[r2SCAN meta-GGA] ordered Ge₀.₂₅Si₀.₇₅O₂ [No. 65], neutral O vacancy defect (site 1 of 3), pure-element reservoirs, 24-atom supercell (remark: doubtful): formation energy E_f = 6.9 eV
[SCAN] Nb₈C₃N₃ [No. 21]: DOS near E_F (about ±0.4 eV) = 0.418 states/eV per atom
[r2SCAN+SOC] (100) InPb₄Te₅ surface [No. 139], thickness t = 4.5 Å (remark: doubtful): DOS near E_F (about ±0.2 eV) = 0.176 states/eV per atom
[PBE+D3(BJ)] MoVS₃Se [No. 156], Fe on the vanadium site, substitution level 1/4: lattice constant a = 3.158 angstrom, lattice parameter c = 11.93 angstrom, average distance from the dopant site to its 6 nearest neighbors = 2.291 angstrom, volume change per atom = -1.335 %
[HSE06@PBE] BeBr2 [Ibam]: computed maximum gap around the Fermi energy = 6.527 eV, computed energy separation between the highest filled and lowest empty states = 6.527 eV
[DFT (PBE)] Sr2GaTaO6 [I4/m], Cl substituting for O (6-fold site), 1 in 24 (remark: doubtful: the moment doesn't fit the electron count, so bands are partly filled on this k-mesh): total magnetization of the cell = 0.553 μ_B, maximum atom-resolved spin moment = 0.186 μ_B
[revPBE+D3(BJ)] (10-10) wurtzite gallium(III) arsenide surface, thickness t = 3.4 Å: computed electronic band gap = 1.9 eV; vs experiment: bulk GaAs (zincblende, F-43m): band gap = 1.42 eV (300 K, spectroscopic ellipsometry)
[PBE+D3(BJ)] 2H-molybdenum diselenide [No. 194], Fe on the Mo site, substitution level 1/8: energy of substitution = 2.3 eV
[DFT (PBE)] hafnium ditelluride, neutral Te-on-Hf antisite defect in a sheet, Te-rich limit, 36-atom supercell (remark: doubtful: it includes the strain energy of another functional's geometry): formation energy E_f = 1.0 eV
[PBE+D3(BJ)] As₄P₃I₃ [No. 8], 2D sheet, 2L: cleavage energy = 0.4 J/m²
[PET-OMat-S (machine-learned potential)] cubic boron arsenide: polycrystalline P-wave velocity = 7.502 km/s, S-wave velocity of the polycrystalline material = 4.838 km/s, θ_D from the mean sound velocity = 656.3 K; vs experiment: Debye temperature = 800 K (zincblende)
[DFT (PBEsol)] La2BrCl5 [Pm]: S-wave velocity of the polycrystalline material = 2.089 km/s, θ_D from the mean sound velocity = 232.3 K